Simulation summary

Formula, Space group, System, Theory, Remark, Result, experiment
strontium hafnium sulfide, "Cmcm, #63", -, MACE-MPA-0 (machine-learned potential), -, formation enthalpy -1.8 eV atom⁻¹, -
Ga3Al3P4N2, P3m1, -2.4% biaxial strain in the (11-20) plane, HSE06 hybrid DFT, -, "calculated direct band gap 0.629 eV; energy difference ΔE with respect to the unstrained lattice 14.71 meV per atom; average in-plane normal stress (+ tensile, − compressive) -5.938 GPa", -
Ag2CaI4, "C2/m, #12", -, r2SCAN meta-GGA, -, Hill-averaged shear modulus GH 5.27 GPa; Hill-averaged Young's modulus 14.16 GPa; Poisson's ratio from the Hill-averaged bulk and shear moduli 0.342; polycrystalline P-wave velocity 2.140 km s⁻¹; polycrystalline shear wave velocity 1.049 km s⁻¹, -
CoCu3, "Pm-3m, #221", "two-up, two-down spin sequence", r2SCAN meta-GGA, doubtful, total energy relative to the calculation initialised with parallel magnetic moments -8.519 meV per Co atom, -
Zr8C4O, "P-4m2, #115", under biaxial strain of +1.5% in the (001) plane, r²SCAN-L, -, density of states within about 0.4 eV of the Fermi energy 0.540 states/eV per atom, -
C14H12N2O4, "P-1, #2", -, HSEsol, doubtful, me* 2.55 m_0, -
Ni7Si, "Fm-3m, #225", -, DFT-LDA, -, net magnetic moment μ 0.3 μ_B/atom, -
InYSe2, "C2/c, #15", -, r2SCAN meta-GGA, -, theoretical density 5.714 g/cm³; average nearest-neighbour interatomic distance 3.052 Å; unit-cell edge length a 15.87 Å; cell length b 3.627 Å; c 7.302 Å; lattice angle β of the conventional cell 90.01 degrees, -
MnCu3Zn4, "P4/mmm, #123", under biaxial strain of -0.75% in the (100) plane, DFT (PBEsol), -, average volume per atom 12 A^3/atom, -
CaSc2Ni, P4/mmm, -, r2SCAN meta-GGA, -, formation enthalpy -0.1 eV atom⁻¹, -
AgIr2Cu21, "P2/m, #10", -, DFT-LDA, doubtful: it includes the strain energy of another functional's geometry, formation enthalpy 0.1 eV atom⁻¹, -
Mo3C2, "P4/mbm, #127", -, HSE06 hybrid DFT, -, calculated band gap 0.0 eV, "Mo3C2 (phase not stated): band gap 0 eV (metallic, no gap)"
GaB3N2Sb2, Pm, -, r²SCAN+rVV10, -, average volume per atom 15 A^3/atom, -
MgZnLa2In2, Cmme, -, DFT (PBEsol), doubtful: it relaxed to a cell whose proportions differ from the given one's by over 8%, density of states within about 0.4 eV of the Fermi energy 0.935 states/eV per atom; Hill-averaged shear modulus GH 22.38 GPa; Hill-averaged Young's modulus 58.31 GPa; highest Gamma-point phonon wavenumber of the calculated cell 272.6 cm^-1; energy relative to the Immm ordering 13.54 meV per atom; Poisson's ratio from the Hill-averaged bulk and shear moduli 0.302, -
hafnium(IV) sulfide, "Pnma, #62", -, B3LYP, -, calculated direct band gap 1.779 eV, -
tetragonal lead tungsten oxide, -, -, HSE06 hybrid DFT, -, calculated band gap 4.5 eV, band gap 4.7 eV (thermoluminescence and photocurrent)